Simulation summary

vdW-DF-cx predicts that POBr (#129) has an E_form of -0.76 eV per atom.
DFT-LDA predicts that InAl3GaBAs6 (#8) (remark: doubtful: the gap is so narrow that the bands may be inverted) has an electron effective mass of 0.08 m_e.
DFT (PBEsol) predicts that Zn4BeS5 (#119) has an E_form of -0.87 eV per atom.
HSE03 predicts that TaAlO4 (#15) (remark: doubtful) has an average volume per atom of 9.5 Å³ per atom. Experimentally, TaAlO4 (C2/m) has a volume of 11.73 Å³/atom (diffraction).